Computed values

rhombohedral Al4 As1 In1 Sb4 (space group R3m) was studied in GGA-PBE, where its calculated band gap equals 0.00 eV.
tetragonal ordered Sc₀.₇₅Ga₀.₂₅N (space group P4/mmm) (using the Sc₃InN₄ cell parameters) was studied in GGA-PBEsol, where its polycrystalline shear modulus in the Voigt-Reuss-Hill approximation equals 123.2 GPa, its Hill-averaged Young's modulus equals 293.1 GPa, its second-order elastic constant C11 equals 358.7 GPa, its second-order elastic constant C12 equals 26.19 GPa and its second-order elastic constant C13 equals 101.0 GPa.
Within WC, orthorhombic tungsten cobalt silicide WCoSi (space group Pnma) is found to have a calculated band gap of 0.00 eV.
Within MACE-MPA-0 (machine-learned potential), orthorhombic europium magnesium oxide Eu₂MgO₃ (space group Immm) ((010) in-plane biaxial strain of -0.8%) is found to have a strain-induced change in total energy of 1.285 meV atom⁻¹ and a half-trace of the in-plane stress tensor (compression negative) of -1.845 GPa.
Within rev-vdW-DF2, trigonal vanadium platinum selenide VPt₂Se₆ (space group P3̄m1) (using the TaPt₂Se₆ cell parameters) is found to have a net spin moment of 0.13 μ_B/atom.
As measured, VRu (Pm-3m) has a volume of 13.50 Å³/atom (diffraction). CsCl-type VRu was studied in GGA-PBE, where its cell volume per atom equals 13.6 Å³/atom.
hexagonal WO3 (space group P6/mmm) was studied in rSCAN (remark: doubtful: it includes the strain energy of another functional's geometry), where its ΔE relative to P1 equals -19.17 meV atom⁻¹.
trigonal Al1 Ga1 N1 P1 (space group P3m1) ((0001) in-plane biaxial strain of -2%) was studied in PET-OMAD-S+D3(BJ) (machine-learned potential), where its wavenumber of the lowest-lying optical phonon at the Brillouin zone centre (negative if imaginary) equals 129.5 cm-1.
Within HSE06@PBE, rhombohedral sodium indium selenide NaInSe₂ (space group R3̄m) (+1.2% uniaxial deformation along [11̄00]) is found to have a calculated band gap of 1.76 eV.
When GaP (F-43m) is measured, the static permittivity is 11.1 (cubic). Within GGA-PBE, 3C-GaP is found to have a total (electronic + ionic) dielectric constant of 12.9.
When Cu (Fm-3m) is measured, the bulk modulus is 137.8 GPa. fcc Cu was studied in GGA-PBE (remark: doubtful), where its compression modulus equals 143 GPa.
rhombohedral ordered CdSe₀.₅Te₀.₅ (space group R3m) ((0001)-plane biaxial strain: -3.6%, cell clamped out of plane) was studied in GGA-PBEsol (remark: doubtful), where its strain-induced change in total energy equals 30.23 meV atom⁻¹.
orthorhombic indium zinc germanide In₂ZnGe (space group Cmcm) was studied in SevenNet-0 (machine-learned potential) (remark: doubtful: it relaxed to a cell whose proportions differ from the given one's by over 8%; without LO-TO splitting), where its highest-frequency Γ mode without LO–TO splitting equals 212 cm-1.
Within GGA-PBEsol, a sheet of HfZrSe4 is found to have a cell parameter a of 3.729 Å, a lattice parameter b of 6.443 Å, a ⟨d_NN⟩ of 2.660 Å, a distance between the outermost atomic planes of 3.155 Å, a distance from hafnium to the closest atom in its first coordination shell of 2.656 Å and a maximum distance from Hf to its first-shell neighbors of 2.660 Å.
Within r²SCAN, tetragonal Ge1 Si1 W1 (space group I4mm) (under 12 GPa) is found to have a wavenumber of the lowest-lying optical phonon at the Brillouin zone centre (negative if imaginary) of 206.0 cm-1.
monoclinic vanadium platinum telluride VPtTe₄ (space group P2/m) ((001) in-plane biaxial strain of -1.2%) was studied in GGA-PBEsol, where its mean density of states in a window of roughly ±0.2 eV centred on E_F equals 0.564 states/eV per atom, its spin polarization ratio near the Fermi energy equals 43.89 %, its largest local spin magnetic moment μ_spin equals 1.555 μB, its strain-induced change in total energy equals 1.359 meV atom⁻¹ and its half-trace of the in-plane stress tensor (compression negative) equals -0.722 GPa.
monoclinic ordered Sn₀.₂₅Si₀.₇₅O₂ (space group C2) was studied in GGA-PBE, where its calculated band gap equals 3.45 eV.
rhombohedral scandium indium oxide ScInO₃ (space group R3c) ((101̄0) in-plane biaxial strain of +1%) was studied in MACE-MPA-0 (machine-learned potential), where its strain-induced change in total energy equals 1.972 meV atom⁻¹ and its half-trace of the in-plane stress tensor (compression negative) equals 2.482 GPa.
Within GGA-PBEsol, monoclinic Al4 As5 Ga4 N3 (space group Pm) is found to have a mean N-site bond distance (CN = 4) of 2.039 Å.
Measurements on CuS (P63/mmc) find a volume of 16.96 Å³/atom (295 K, diffraction). tetragonal copper sulfide CuS (space group P4₂/mmc) was studied in LDA, where its cell volume per atom equals 17.0 Å³/atom.
Within GGA-PBE, rhombohedral ordered In₁.₅Al₀.₅O₃ (space group R3) ((101̄0) in-plane biaxial strain of +1.2%) is found to have a cell volume per atom of 12.1 Å³/atom.
Within GGA-PBEsol, orthorhombic hafnium tin oxide Hf₃SnO₈ (space group Amm2) is found to have a calculated E_g^dir of 3.054 eV.
tetragonal lanthanum cobalt aluminum oxide La₂CoAlO₆ (space group P4/mmm) was studied in PET-OMat-S (machine-learned potential), where its second-order elastic constant C44 equals 113.8 GPa, its Poisson's ratio (Hill) equals 0.237, its longitudinal wave speed c_L in a polycrystal equals 6.903 km s⁻¹, its transverse acoustic velocity v_T in polycrystalline form equals 4.053 km s⁻¹ and its θ_D from elastic constants equals 599.7 K.
monoclinic intermetallic HfCu (space group Cm) was studied in GGA-PBEsol, where its cell parameter a equals 6.419 Å, its lattice parameter b equals 8.126 Å, its unit cell dimension c equals 5.159 Å, its mass density equals 12.28 g/cm3, its ⟨d_NN⟩ equals 2.596 Å and its conventional-cell β equals 103.3 degrees.